With MS-B86bl, we obtain for LuSi [Cmcm] a density of electronic states g(E) within roughly 0.2 eV on either side of the Fermi level of 0.440 states/eV per atom.
With HSE06 hybrid DFT, we obtain for InAlP2 [P-4m2] (+1% (001) biaxial strain) a computed direct band gap of 2.473 eV. Measurements on In0.5Al0.5P (zincblende random alloy, F-43m) find a smallest direct gap of 2.6 eV (film, low-temperature optical absorption).